{"compound": "orthorhombic SnHfO4", "space_group": "Pmma", "system": "under biaxial strain of -3% in the (100) plane", "method": "PET-MAD-S 1.6 (machine-learned potential)", "average volume per atom [A^3/atom]": 19.6}
{"compound": "K2NiF4", "space_group": "I4/mmm", "system": "+2.4% biaxial strain in the (001) plane", "method": "PBEsol", "average volume per atom [A^3/atom]": 15.3, "measured": "unstrained K2NiF4 (I4/mmm): volume = 14.99 Å³/atom (diffraction)"}
{"compound": "MnP-type nickel monosilicide", "space_group": "Pnma", "method": "GFN1-xTB (tight binding)", "remark": "doubtful: it relaxed to a cell whose proportions differ from the given one's by over 8%", "average volume per atom [A^3/atom]": 13.9, "measured": "volume = 12.10 Å³/atom (diffraction)"}
{"compound": "trigonal GeSi3", "space_group": "P3m1", "system": "under biaxial strain of -1.5% in the (0001) plane", "method": "LDA", "average volume per atom [A^3/atom]": 19.8}
{"compound": "tetragonal PtCu", "space_group": "P4/mmm", "system": "P = 1.5 GPa", "method": "PBE", "average volume per atom [A^3/atom]": 13.8}
{"compound": "CrMoO6", "space_group": "P4mm", "method": "PBEsol", "remark": "doubtful: it relaxed to a cell whose proportions differ from the given one's by over 8%", "average volume per atom [A^3/atom]": 13.4}
{"compound": "orthorhombic Mo3W3B2P2", "space_group": "Amm2", "system": "under biaxial strain of +2% in the (001) plane", "method": "PET-MAD-S 1.6 (machine-learned potential)", "average volume per atom [A^3/atom]": 13.1}
{"compound": "orthorhombic InCdScO4", "space_group": "Imma", "system": "+1.5% axial strain in the [100] direction", "method": "MACE-MPA-0 (machine-learned potential)", "average volume per atom [A^3/atom]": 14.0}